Calculated properties

Crystal  Symmetry  Theory  Remark  net magnetic moment μ [μB per atom]  observed
La17GdCu6O36  Cm  r2SCAN+U  the magnetic order is undecided  0.12  -
Sr4NiFe3O12  Im-3m, cubic  r²SCAN  -  0.60  -
Ag3Al5S9  C2, monoclinic  r2SCAN+rVV10  -  0.00  -
Cu3GaAl8O15  P1, triclinic  r²SCAN  -  0.00  -
Pd3Sn2S2  R-3m, rhombohedral  r²SCAN  -  0.00  -
Sc2Hf5NbN8  P63/mmc, hexagonal  r²SCAN  -  0.00  -
Cs2Ba4Ag2Au21  R-3m, rhombohedral  r2SCAN+rVV10  -  0.00  -
HfTiTaC2N  P63mc, hexagonal  r²SCAN  -  0.00  -
Cs6KCaV2SbO8  P63/mmc, hexagonal  r²SCAN  -  0.00  -
Li2MgSnSe4  P212121, orthorhombic  r2SCAN+rVV10  -  0.00  -
Be4ON2  R3m  r2SCAN+rVV10  -  0.00  -
RbKPdTeO5  Pmmn, orthorhombic  r²SCAN  -  0.00  -
Ba3NiNb2O9  P63/mmc  PBEsol  -  0.00  Ba3NiNb2O9 (P-3m1): saturation moment per atom = 0.1467 μB (polycrystal, in a saturating field, 1.4 K, high-field DC magnetization)
KYMnWO6  P21  HSE06  the magnetic order is undecided  0.00  -
Zr5N6  Cmcm, orthorhombic  r²SCAN  -  0.00  -
ordered ThMg0.5Zn0.5AsN  P-4m2, tetragonal  r²SCAN  -  0.00  -